{"formula": "W2Se3Te", "sg": "P3m1", "case": "P3m1 order with 20% unlike pairs", "xc": "PBE+D3(BJ)", "density ρ [g/cm3]": 9.706, "average nearest-neighbour interatomic distance [Å]": 2.569}
{"formula": "GaInS6Sc2", "sg": "R3", "xc": "r²SCAN", "density ρ [g/cm3]": 3.715, "average nearest-neighbour interatomic distance [Å]": 2.486, "lattice parameter a [Å]": 6.445, "unit-cell parameter c [Å]": 17.40, "⟨dNN⟩ (S site, 4-fold coordination) [Å]": 2.581}
{"formula": "O6SnSr2Ti", "sg": "P4/mcc", "xc": "GGA-PBE", "density ρ [g/cm3]": 5.616, "average nearest-neighbour interatomic distance [Å]": 2.120, "lattice parameter a [Å]": 5.639, "unit-cell parameter c [Å]": 8.143}
{"formula": "BaMg2Bi2", "sg": "P-3m1", "experimental value": "density = 5.95 g/cm³ (Al2CaSi2 type, X-ray density), a = 4.86, c = 8.22 Å (diffraction)", "xc": "GGA-PBEsol", "density ρ [g/cm3]": 5.987, "average nearest-neighbour interatomic distance [Å]": 3.072, "lattice parameter a [Å]": 4.858, "unit-cell parameter c [Å]": 8.196, "⟨dNN⟩ (Ba site, 6-fold coordination) [Å]": 3.534}
{"formula": "ordered Ta0.5Nb0.5W", "sg": "Pm", "xc": "GGA-PBEsol", "density ρ [g/cm3]": 16.16, "average nearest-neighbour interatomic distance [Å]": 2.751}
{"formula": "FeSi-type RuSi", "sg": "P213", "case": "-1.5% biaxial strain in the (001) plane", "experimental value": "unstrained RuSi (cubic, T^4, P213): density = 8.3 g/cm³", "xc": "GGA-PBE", "density ρ [g/cm3]": 8.161, "average nearest-neighbour interatomic distance [Å]": 2.397, "shortest Ru nearest-neighbour distance [Å]": 2.397, "first-shell Ru bond distance (max.) [Å]": 2.903, "strain along the (001) plane normal [%]": 1.759}
{"formula": "GeN2Zr", "sg": "P4/mmm", "xc": "GGA-PBEsol", "density ρ [g/cm3]": 6.735, "average nearest-neighbour interatomic distance [Å]": 2.267, "lattice parameter a [Å]": 3.206, "unit-cell parameter c [Å]": 4.604, "⟨dNN⟩ (Ge site, 6-fold coordination) [Å]": 2.278}
{"formula": "SSeSn", "sg": "P3m1", "xc": "PBE+D3(BJ)", "density ρ [g/cm3]": 5.561, "average nearest-neighbour interatomic distance [Å]": 2.707, "lattice parameter a [Å]": 3.709, "unit-cell parameter c [Å]": 23.04, "⟨dNN⟩ (Sn site, 6-fold coordination) [Å]": 2.720}
{"formula": "Sr2PbO4 (strontium orthoplumbate)", "sg": "I4/mmm", "case": "at 4 gigapascals", "xc": "GGA-PBE", "remark": "doubtful", "density ρ [g/cm3]": 6.585}
{"formula": "In2Sb2SeTe5", "sg": "Cm", "xc": "PBE+D3(BJ)", "density ρ [g/cm3]": 6.573, "average nearest-neighbour interatomic distance [Å]": 2.851, "lattice parameter a [Å]": 15.56, "lattice parameter b [Å]": 4.137, "unit-cell parameter c [Å]": 9.445, "angle between the a and c axes of the conventional cell [°]": 98.56}
{"formula": "Cd2MgO3", "sg": "Cmc21", "xc": "GGA-PBEsol", "density ρ [g/cm3]": 5.898, "average nearest-neighbour interatomic distance [Å]": 2.109, "lattice parameter a [Å]": 3.638, "lattice parameter b [Å]": 19.61, "unit-cell parameter c [Å]": 4.689, "⟨dNN⟩ (Cd site, 4-fold coordination) [Å]": 2.253}
{"formula": "FeS (iron(II) sulfide)", "sg": "P4/nmm", "experimental value": "density = 4.3 g/cm³ (mackinawite, natural mineral, minor Ni, calculated from X-ray cell), a = 3.679 Å (mackinawite)", "xc": "rev-vdW-DF2", "density ρ [g/cm3]": 4.600, "average nearest-neighbour interatomic distance [Å]": 2.165, "lattice parameter a [Å]": 3.571, "unit-cell parameter c [Å]": 4.976, "⟨dNN⟩ (S site, 4-fold coordination) [Å]": 2.165}
{"formula": "ordered ReS0.5Se1.5", "sg": "P-3m1", "xc": "PBE+D3(BJ)", "density ρ [g/cm3]": 9.665, "average nearest-neighbour interatomic distance [Å]": 2.485, "lattice parameter a [Å]": 3.171, "unit-cell parameter c [Å]": 25.30, "⟨dNN⟩ (Re site, 6-fold coordination) [Å]": 2.504}
{"formula": "HfNb3S4O4", "sg": "Cmmm", "xc": "GGA-PBE", "density ρ [g/cm3]": 5.636, "average nearest-neighbour interatomic distance [Å]": 2.197, "lattice parameter a [Å]": 6.798, "lattice parameter b [Å]": 8.650, "unit-cell parameter c [Å]": 6.508, "mean first-shell distance ⟨R⟩ for the Nb site [Å]": 2.072}
{"formula": "BCoNi", "sg": "Fmmm", "xc": "GGA-PBE", "density ρ [g/cm3]": 8.150, "average nearest-neighbour interatomic distance [Å]": 2.125, "lattice parameter a [Å]": 4.215, "lattice parameter b [Å]": 7.020, "unit-cell parameter c [Å]": 7.075, "⟨dNN⟩ (Ni site, 15-fold coordination) [Å]": 2.464}
{"formula": "GaBAsSb", "sg": "P3m1", "xc": "GGA-PBE", "density ρ [g/cm3]": 5.416, "average nearest-neighbour interatomic distance [Å]": 2.336, "lattice parameter a [Å]": 3.895, "unit-cell parameter c [Å]": 19.40, "⟨dNN⟩ (B site, 4-fold coordination) [Å]": 2.309}
{"formula": "HgS (mercury sulfide)", "sg": "P63mc", "experimental value": "HgS (cinnabar, P3121): density = 8.1 g/cm³", "xc": "GGA-PBE", "density ρ [g/cm3]": 7.143, "average nearest-neighbour interatomic distance [Å]": 2.598, "lattice parameter a [Å]": 4.245, "unit-cell parameter c [Å]": 20.80, "⟨dNN⟩ (Hg site, 4-fold coordination) [Å]": 2.599}
{"formula": "S4SnTa", "sg": "P-6m2", "xc": "PBE+D3(BJ)", "density ρ [g/cm3]": 5.841, "average nearest-neighbour interatomic distance [Å]": 2.535, "lattice parameter a [Å]": 3.431, "unit-cell parameter c [Å]": 11.94, "⟨dNN⟩ (Sn site, 6-fold coordination) [Å]": 2.569}
{"formula": "GdB6 (gadolinium hexaboride)", "sg": "Pm-3m", "experimental value": "density = 5.31 g/cm³ (nominal MB6, borothermal reduction, pycnometry), a = 4.108 Å (cubic, CsCl type)", "xc": "GGA-PBE", "density ρ [g/cm3]": 5.300, "average nearest-neighbour interatomic distance [Å]": 1.836, "lattice parameter a [Å]": 4.113, "⟨dNN⟩ (Gd site, 24-fold coordination) [Å]": 3.022}
{"formula": "B1 yttrium phosphide", "experimental value": "density = 4.32 g/cm³ (X-ray), a = 5.661 Å (NaCl type)", "xc": "GGA-PBE", "density ρ [g/cm3]": 4.371, "average nearest-neighbour interatomic distance [Å]": 2.834, "lattice parameter a [Å]": 5.669, "⟨dNN⟩ (Y site, 6-fold coordination) [Å]": 2.834}
{"formula": "Ge2TiV", "sg": "R-3m", "xc": "r²SCAN", "density ρ [g/cm3]": 6.177, "average nearest-neighbour interatomic distance [Å]": 2.523, "lattice parameter a [Å]": 3.577, "unit-cell parameter c [Å]": 17.76, "⟨dNN⟩ (Ge site, 6-fold coordination) [Å]": 2.541}
{"formula": "TiMoN", "sg": "I-4m2", "xc": "GGA-PBEsol", "density ρ [g/cm3]": 7.463, "average nearest-neighbour interatomic distance [Å]": 2.062}
{"formula": "ReW", "sg": "R-3m", "case": "at 16 gigapascals", "xc": "GGA-PBE", "density ρ [g/cm3]": 20.56, "average nearest-neighbour interatomic distance [Å]": 2.763, "shortest W–X distance (X any atom) [Å]": 2.763}
{"formula": "CdHgS2", "sg": "P3m1", "xc": "GGA-PBEsol", "density ρ [g/cm3]": 6.235, "average nearest-neighbour interatomic distance [Å]": 2.530, "lattice parameter a [Å]": 4.146, "unit-cell parameter c [Å]": 6.746, "⟨dNN⟩ (S site, 4-fold coordination) [Å]": 2.536}